First-principles data

Compound, Symmetry, System, Method, Result, experimental value
ordered AgBi3Te2.5S2.5, Pm, -, PBE, theoretical density 6.95 g/cm3; decomposition energy (negative if stable) 27 meV per atom; E_coh 2.89 eV atom⁻¹, -
B4Ho2IrRe, Pmn2_1, -, PBE, theoretical density 12.44 g/cm3; decomposition energy (negative if stable) 35 meV per atom; electronic DOS g(E_F) 0.33 per eV per atom, -
LiVSi2O6, C2/c, bands: r2scan, constrained RPA (on r2SCAN's bands without spin), "cRPA Hubbard U for the frontier d bands 5.2 eV; Hund's exchange J_H of the frontier d bands from constrained RPA 0.50 eV; U/W (cRPA, frontier d bands) 6.77", -
AlBa2CuS4, I-4, -, DD-r2SCANH with spin-orbit coupling, calculated VBM–CBM gap 3.1 eV, -
As4Cr3NiSr2, C2/m, -, r²SCAN, average volume per atom 20 Å³ per atom, -
CsF5Mg2, I4_1md, -, PBE, net magnetization 0.0 μ_B/atom, -
As2O3, P42/nmc, -, r2SCAN+D4, average volume per atom 16 Å³ per atom, "As2O3 (P21/c): volume 16.25 Å³/atom (100 K, diffraction)"
GeIrS, P2_1/c, -, r²SCAN, average volume per atom 17 Å³ per atom, -
Cu2Mg3Ni2O8, C2/m, -, r²SCAN, largest atomic magnetic moment 1.65 μ_B; magnetisation μ_0M 0.00 T; FM stabilisation energy against the most favourable competing order -3 meV per magnetic atom, -
F4KMo, Cmcm, -, PBE, largest atomic magnetic moment 1.61 μ_B; magnetisation μ_0M 0.00 T; FM stabilisation energy against the most favourable competing order -86 meV per magnetic atom, -
Cs4Co2Fe2O9, P-3, -, r²SCAN, largest atomic magnetic moment 3.33 μ_B; magnetisation μ_0M 0.00 T; FM stabilisation energy against the most favourable competing order -574 meV per magnetic atom, -
Cu4Mn3O12Y, Im-3, -, r²SCAN, net magnetization 0.0 μ_B/atom, -